First-principles data

* C26H36N4O6 (space group P-1): r²SCAN+rVV10 shifted to the HSE06 gap static refractive index n(0) 1.68, electronic contribution to the dielectric constant 2.81, RI at 589 nm 1.70, optical anisotropy Δn in the long-wavelength limit 0.221, Δn at 589 nm 0.242, Abbe number Vd 35
* monoclinic C10H16N2S2 (space group C2/c): r²SCAN+rVV10 shifted to the HSE06 gap static refractive index n(0) 1.80, electronic contribution to the dielectric constant 3.23, RI at 589 nm 1.84, optical anisotropy Δn in the long-wavelength limit 0.105, Δn at 589 nm 0.130, Abbe number Vd 23
* beta-ZnB4O7: r²SCAN shifted to the HSE06 gap static refractive index n(0) 1.72, electronic contribution to the dielectric constant 2.96, RI at 589 nm 1.73, optical anisotropy Δn in the long-wavelength limit 0.022, Δn at 589 nm 0.023, Abbe number Vd 100
* Cs2CeI4Cl2 (space group C2/m): r²SCAN+rVV10 shifted to the HSE06 gap static refractive index n(0) 2.01, electronic contribution to the dielectric constant 4.03, RI at 589 nm 2.36, optical anisotropy Δn in the long-wavelength limit 0.180, Δn at 589 nm 0.554, direct optical absorption onset E_onset at 1 μm⁻¹ 2.15 eV
* triclinic CuC5N2H5I (space group P-1): r²SCAN+rVV10 shifted to the HSE06 gap static refractive index n(0) 2.09, electronic contribution to the dielectric constant 4.35, RI at 589 nm 2.34, optical anisotropy Δn in the long-wavelength limit 0.465, Δn at 589 nm 0.963, direct optical absorption onset E_onset at 1 μm⁻¹ 1.70 eV
* orthorhombic PbSnIBr3 (space group Cmcm): r²SCAN+rVV10 shifted to the HSE06 gap static refractive index n(0) 2.29, electronic contribution to the dielectric constant 5.26, RI at 589 nm 2.46, optical anisotropy Δn in the long-wavelength limit 0.069, Δn at 589 nm 0.085, direct optical absorption onset E_onset at 1 μm⁻¹ 2.68 eV
* monoclinic Lu2O3: r²SCAN shifted to the HSE06 gap static refractive index n(0) 2.00, electronic contribution to the dielectric constant 3.98, RI at 589 nm 2.02, optical anisotropy Δn in the long-wavelength limit 0.041, Δn at 589 nm 0.043, Abbe number Vd 49; vs experiment: refractive index 1.99 (B-type, at 589 nm, only one index listed); Lu2O3 (Ia-3): electronic permittivity 4
* orthorhombic ScNpO3 (space group Pnma): r²SCAN shifted to the HSE06 gap static refractive index n(0) 2.21, electronic contribution to the dielectric constant 4.87, RI at 589 nm 2.30, optical anisotropy Δn in the long-wavelength limit 0.009, Δn at 589 nm 0.006, Abbe number Vd 14
* MgBeTe2 (space group P-4m2): r²SCAN shifted to the HSE06 gap+SOC static refractive index n(0) 2.45, electronic contribution to the dielectric constant 5.98, RI at 589 nm 2.60, optical anisotropy Δn in the long-wavelength limit 0.013, Δn at 589 nm 0.014, direct optical absorption onset E_onset at 1 μm⁻¹ 3.13 eV
* orthorhombic Ra2AgF8 (space group Immm): r²SCAN shifted to the HSE06 gap static refractive index n(0) 1.73, electronic contribution to the dielectric constant 2.99, RI at 589 nm 1.79, optical anisotropy Δn in the long-wavelength limit 0.317, Δn at 589 nm 0.383, Abbe number Vd 15
* orthorhombic BaTm2ZnO5 (space group Pnma): r²SCAN shifted to the HSE06 gap static refractive index n(0) 1.98, electronic contribution to the dielectric constant 3.90, RI at 589 nm 2.01, optical anisotropy Δn in the long-wavelength limit 0.014, Δn at 589 nm 0.015, Abbe number Vd 45
* LiAgPdBr6 (space group P-31c): r²SCAN+rVV10 shifted to the HSE06 gap static refractive index n(0) 3.11, electronic contribution to the dielectric constant 9.66, RI at 589 nm 2.31, optical anisotropy Δn in the long-wavelength limit 0.082, Δn at 589 nm 0.373, direct optical absorption onset E_onset at 1 μm⁻¹ 1.34 eV
* Li4RuH6 (space group R-3c): r²SCAN shifted to the HSE06 gap static refractive index n(0) 2.00, electronic contribution to the dielectric constant 4.01, RI at 589 nm 2.06, optical anisotropy Δn in the long-wavelength limit 0.023, Δn at 589 nm 0.028, Abbe number Vd 23
* cubic Na3Li3In2F12 (space group Ia-3d): r²SCAN shifted to the HSE06 gap static refractive index n(0) 1.39, electronic contribution to the dielectric constant 1.95, RI at 589 nm 1.40, Abbe number Vd 88, direct optical absorption onset E_onset at 1 μm⁻¹ 8.00 eV, computed absorption onset energy minus bandgap 0.35 eV
* RbFeTe2 (space group C2/c): r²SCAN+rVV10 shifted to the HSE06 gap static refractive index n(0) 2.78, electronic contribution to the dielectric constant 7.71, RI at 589 nm 3.45, optical anisotropy Δn in the long-wavelength limit 0.237, Δn at 589 nm 0.668, direct optical absorption onset E_onset at 1 μm⁻¹ 1.55 eV
* monoclinic Hg2Mo5O16 (space group P2/c): r²SCAN shifted to the HSE06 gap static refractive index n(0) 2.26, electronic contribution to the dielectric constant 5.12, RI at 589 nm 2.38, optical anisotropy Δn in the long-wavelength limit 0.188, Δn at 589 nm 0.253, Abbe number Vd 14
* triclinic (NH4)2Si(NH3)S3·2NH3 (space group P-1): r²SCAN+rVV10 shifted to the HSE06 gap static refractive index n(0) 1.78, electronic contribution to the dielectric constant 3.15, RI at 589 nm 1.81, optical anisotropy Δn in the long-wavelength limit 0.098, Δn at 589 nm 0.109, Abbe number Vd 31
* Na2InCrSe4 (space group P2/m): r²SCAN shifted to the HSE06 gap static refractive index n(0) 2.68, electronic contribution to the dielectric constant 7.18, RI at 589 nm 3.22, optical anisotropy Δn in the long-wavelength limit 0.244, Δn at 589 nm 0.469, direct optical absorption onset E_onset at 1 μm⁻¹ 2.07 eV
* triclinic C10H16N4O8P2 (space group P-1): r²SCAN+rVV10 shifted to the HSE06 gap static refractive index n(0) 1.80, electronic contribution to the dielectric constant 3.24, RI at 589 nm 1.91, optical anisotropy Δn in the long-wavelength limit 0.529, Δn at 589 nm 0.752, direct optical absorption onset E_onset at 1 μm⁻¹ 2.94 eV
* monoclinic KNaNb2O6 (space group Pm): r²SCAN shifted to the HSE06 gap static refractive index n(0) 2.13, electronic contribution to the dielectric constant 4.53, RI at 589 nm 2.20, optical anisotropy Δn in the long-wavelength limit 0.085, Δn at 589 nm 0.106, Abbe number Vd 21; vs experiment: KNaNb2O6 (alloy, Amm2): electronic permittivity 4.8 (99% dense, 295 K, oscillator fit to infrared reflectivity and THz spectra); Na0.5K0.5NbO3 (alloy, Amm2): refractive index 2.23 (film, at 670 nm, along c, 298 K, approximate value, waveguide refractometry)
* triclinic AuSeO3 (space group P-1): r²SCAN+rVV10 shifted to the HSE06 gap static refractive index n(0) 2.25, electronic contribution to the dielectric constant 5.08, RI at 589 nm 2.48, optical anisotropy Δn in the long-wavelength limit 0.220, Δn at 589 nm 0.470, direct optical absorption onset E_onset at 1 μm⁻¹ 1.73 eV
* trigonal BaZrTeO6 (space group P-31c): r²SCAN shifted to the HSE06 gap static refractive index n(0) 1.82, electronic contribution to the dielectric constant 3.32, RI at 589 nm 1.85, optical anisotropy Δn in the long-wavelength limit 0.072, Δn at 589 nm 0.080, Abbe number Vd 42
* orthorhombic Cs2LiSrBr5 (space group Cmc2_1): r²SCAN+rVV10 shifted to the HSE06 gap static refractive index n(0) 1.69, electronic contribution to the dielectric constant 2.85, RI at 589 nm 1.71, optical anisotropy Δn in the long-wavelength limit 0.016, Δn at 589 nm 0.017, Abbe number Vd 38
* NdUBr6 (space group Amm2): r²SCAN+rVV10 shifted to the HSE06 gap static refractive index n(0) 2.09, electronic contribution to the dielectric constant 4.37, RI at 589 nm 2.24, optical anisotropy Δn in the long-wavelength limit 0.211, Δn at 589 nm 0.452, direct optical absorption onset E_onset at 1 μm⁻¹ 1.80 eV
* monoclinic NaAlTeS (space group Cc): r²SCAN+rVV10 shifted to the HSE06 gap static refractive index n(0) 2.23, electronic contribution to the dielectric constant 4.97, RI at 589 nm 2.35, optical anisotropy Δn in the long-wavelength limit 0.143, Δn at 589 nm 0.181, Abbe number Vd 14
* monoclinic Pb3MnBr6Cl2 (space group C2/m): r²SCAN+U+rVV10 shifted to the HSE06 gap static refractive index n(0) 2.11, electronic contribution to the dielectric constant 4.46, RI at 589 nm 2.21, optical anisotropy Δn in the long-wavelength limit 0.092, Δn at 589 nm 0.110, Abbe number Vd 16
* orthorhombic Cr2GeO4F2 (space group Pnma): r²SCAN+U shifted to the HSE06 gap static refractive index n(0) 1.84, electronic contribution to the dielectric constant 3.40, RI at 589 nm 1.87, optical anisotropy Δn in the long-wavelength limit 0.060, Δn at 589 nm 0.065, Abbe number Vd 41
* rhombohedral BaCo2(AsO4)2 (space group R-3): r²SCAN+U shifted to the HSE06 gap static refractive index n(0) 1.85, electronic contribution to the dielectric constant 3.42, RI at 589 nm 1.88, optical anisotropy Δn in the long-wavelength limit 0.022, Δn at 589 nm 0.024, Abbe number Vd 39
* monoclinic Bi2O2(SO4) (space group C2/c): r²SCAN shifted to the HSE06 gap static refractive index n(0) 2.16, electronic contribution to the dielectric constant 4.65, RI at 589 nm 2.22, optical anisotropy Δn in the long-wavelength limit 0.085, Δn at 589 nm 0.095, Abbe number Vd 26
* orthorhombic CaReO3 (space group Imm2): r²SCAN shifted to the HSE06 gap static refractive index n(0) 2.23, electronic contribution to the dielectric constant 4.99, RI at 589 nm 2.44, optical anisotropy Δn in the long-wavelength limit 0.539, Δn at 589 nm 0.889, direct optical absorption onset E_onset at 1 μm⁻¹ 2.33 eV
* monoclinic NaYCl4 (space group P2/c): r²SCAN+rVV10 shifted to the HSE06 gap static refractive index n(0) 1.70, electronic contribution to the dielectric constant 2.89, RI at 589 nm 1.72, optical anisotropy Δn in the long-wavelength limit 0.029, Δn at 589 nm 0.032, Abbe number Vd 41
* triclinic Ag4P3Se4 (space group P-1): r²SCAN shifted to the HSE06 gap static refractive index n(0) 2.82, electronic contribution to the dielectric constant 7.97, RI at 589 nm 3.29, optical anisotropy Δn in the long-wavelength limit 0.233, Δn at 589 nm 0.309, direct optical absorption onset E_onset at 1 μm⁻¹ 2.09 eV